DFT results

1. Zn$_6$P$_3$ICl$_2$, sheet: DFT-PBE (remark: doubtful) electron affinity 3.4 eV
2. In3P2As [Imm2], (010) surface, 12.8 Å film: MS2 electron affinity 4.2 eV
3. SnS$_2$ [Fd-3m], (001) surface, 5.2 Å film: HSE06@PBE electron affinity 4.3 eV; vs experiment: SnS2 (2H polytype, hexagonal layered, P-3m1): electron affinity = 4.16 eV (single crystal, (001) face, 300 K, IPES and XPS secondary electron cut-off)
4. HfZrO4 [Pmmn], (010) surface, 5.3 Å film: DFT-PBE electron affinity 1.9 eV
5. HfZrN2Cl2, sheet: HSEsol (remark: doubtful) electron affinity 4.3 eV
6. SiGe$_3$H, sheet, with Br for the outermost H: DFT-PBEsol electron affinity 5.2 eV
7. anatase HfO$_2$ [I4$_1$/amd], (001) surface, 5.2 Å film: HSE06@PBE electron affinity 1.7 eV; vs experiment: HfO2 (phase not stated): electron affinity = 2.7 eV
8. Sb3GaSe4Te2, sheet: DFT-r2SCAN (remark: doubtful) electron affinity 4.6 eV
9. LiBC$_5$ [Amm2], (010) surface, 15.3 Å film: PBEsol+D3(BJ) electron affinity 5.0 eV
10. Bi2Sb2SeTe4S, sheet: DFT-PBE (remark: doubtful) electron affinity 4.8 eV
11. SnSiO$_4$ [I-4], (100) surface, 7.9 Å film: DFT-r2SCAN electron affinity 5.0 eV
12. BiVC$_2$, sheet: DFT-r2SCAN (remark: doubtful) electron affinity 5.3 eV